First-principles data

monoclinic Ni<sub>2</sub>Pd<sub>2</sub>PtFe (C2) | MACE-MPA-0 (machine-learned potential) | volume: 13.7 A^3/atom
CdZnSSe (P3m1), In substituting for Zn (next to 4 S), 12.5% In | PBE+D3 (remark: doubtful: the moment doesn't fit the electron count, so bands are partly filled on this k-mesh) | calculated largest eigenvalue gap in the neighborhood of the Fermi level: 0.359 eV | calculated HOMO-LUMO energy gap ΔE<sub>HL</sub>: 0.000 eV; vs lab value: Cd0.5Zn0.5S0.5Se0.5 (wurtzite, P63mc): band gap = 2.43 eV (film, 300 K, optical transmission)